First-principles data

Formula; Space group; Case; Functional; Remark; Result; experimental value
rutile TaO2; P42/mnm; +0.5% biaxial strain in the (001) plane; DFT (LDA); -; density of states within about 0.2 eV of the Fermi level 0.377 states/eV per atom; -
NbSnS3Se; P3m1; -; LAK; -; density of states within about 0.2 eV of the Fermi level 0.489 states/eV per atom; -
hexagonal TaWS2Se2; P-6m2; -; PBE+D3(BJ); -; density of states within about 0.2 eV of the Fermi level 0.437 states/eV per atom; -
hcp rhenium; -; +1% biaxial strain in the (11-20) plane; DFT (LDA); -; density of states within about 0.2 eV of the Fermi level 0.817 states/eV per atom; -
cubic sulfur hexachloride; Im-3m; -; rev-vdW-DF2; -; density of states within about 0.2 eV of the Fermi level 0.914 states/eV per atom; -
D022 TaAl3; I4/mmm; -2% uniaxial strain along [001]; vdW-DF-C09; -; "density of states within about 0.2 eV of the Fermi level 0.151 states/eV per atom; mean Fermi velocity 3.387 10⁵ m/s; energy relative to the unstrained cell 5.375 meV/atom; uniaxial stress, positive in tension -5.502 GPa"; -
tetragonal CdInTeSe; P4/mmm; +4.5% uniaxial strain along [110]; DFT-PBE; -; "density of states within about 0.2 eV of the Fermi level 0.234 states/eV per atom; mean Fermi velocity 10.77 10⁵ m/s"; -
bcc molybdenum; -; -; DFT (LDA); -; "density of states within about 0.2 eV of the Fermi level 0.614 states/eV per atom; mean Fermi velocity 8.195 10⁵ m/s; Drude plasma energy (mean over directions) 9.066 eV; resistivity times mean free path, ρλ (mean over directions) 5.668 10⁻¹⁶ Ω m²"; "plasma energy 5.78 eV (from infrared Drude fit, optical); Mo (Im-3m): product of resistivity and mean free path 7.7 10⁻¹⁶ Ω m² (film, 295 K, by Fuchs' model, Fuchs-Sondheimer fit of resistivity against thickness)"
monoclinic PtCu3; C2/m; +6.75% shear strain between [100] and [010]; DFT-PBEsol; -; "density of states within about 0.2 eV of the Fermi level 0.360 states/eV per atom; mean Fermi velocity 6.676 10⁵ m/s; energy relative to the unstrained cell 10.44 meV/atom; shear stress 4.082 GPa"; -
tetragonal SrIn2Si2; I4/mmm; on the lattice of SrAg2Si2; PBE+D3(BJ); -; density of states within about 0.2 eV of the Fermi level 0.483 states/eV per atom; -
rhombohedral ZrTaC2; R-3m; -; WC; -; density of states within about 0.2 eV of the Fermi level 0.262 states/eV per atom; -
orthorhombic MnFePd3Ni3; Amm2; +1.5% uniaxial strain along [010]; DFT-PBEsol; -; "density of states within about 0.2 eV of the Fermi level 0.713 states/eV per atom; spin polarisation near the Fermi level -50.75 %; largest spin moment on one atom 3.786 μB"; -
hexagonal Cr6BSnSi; P-6; -; BLYP; -; density of states within about 0.2 eV of the Fermi level 1.001 states/eV per atom; -
monoclinic W2MoCrN4; Cm; -; DFT-PBE; doubtful; density of states within about 0.2 eV of the Fermi level 0.516 states/eV per atom; -
B2 HfPt; Pm-3m; -; r2SCAN+rVV10; -; "density of states within about 0.2 eV of the Fermi level 0.717 states/eV per atom; mean Fermi velocity 6.790 10⁵ m/s"; -
tetragonal MnFe2Ni3; P4/mmm; -1% biaxial strain in the (001) plane; DFT-PBEsol; -; "density of states within about 0.2 eV of the Fermi level 1.019 states/eV per atom; spin polarisation near the Fermi level 20.74 %; largest spin moment on one atom 2.435 μB; energy relative to the unstrained cell 2.495 meV/atom; mean in-plane stress, positive in tension -3.440 GPa"; -
cubic ScHfCo4; F-43m; -; DFT-PBEsol; -; density of states within about 0.2 eV of the Fermi level 1.114 states/eV per atom; -
orthorhombic WPt; Pmma; -3% biaxial strain in the (100) plane, other dimensions held; DFT-r2SCAN; -; "density of states within about 0.2 eV of the Fermi level 0.548 states/eV per atom; mean Fermi velocity 4.631 10⁵ m/s; energy relative to the unstrained cell 73.07 meV/atom; mean in-plane stress, positive in tension -27.82 GPa"; -
monoclinic AlTaP2Cl2; P2/m; -; DFT-PBEsol; doubtful; density of states within about 0.2 eV of the Fermi level 0.485 states/eV per atom; -
tetragonal Sn2ZnSe3; I4/mmm; on the lattice of Pb2ZnSe3; rev-vdW-DF2; doubtful; density of states within about 0.2 eV of the Fermi level 0.081 states/eV per atom; -
tetragonal LaTiO2S; P4/mmm; -; revPBE; -; density of states within about 0.2 eV of the Fermi level 0.414 states/eV per atom; -
Ta2Cu; P4/mmm; -; DFT-PBEsol; -; "density of states within about 0.2 eV of the Fermi level 0.595 states/eV per atom; mean Fermi velocity 4.685 10⁵ m/s; shear modulus (Hill average) 52.66 GPa; Young's modulus (Hill average) 143.8 GPa; elastic constant C11 253.6 GPa; elastic constant C12 145.3 GPa"; -
ZrMoH; Amm2; -; DFT-PBE; -; "density of states within about 0.2 eV of the Fermi level 0.602 states/eV per atom; mean Fermi velocity 5.073 10⁵ m/s"; -
Li2ScTaSe4; P2/m; -; DFT-PBEsol; -; density of states within about 0.2 eV of the Fermi level 0.415 states/eV per atom; -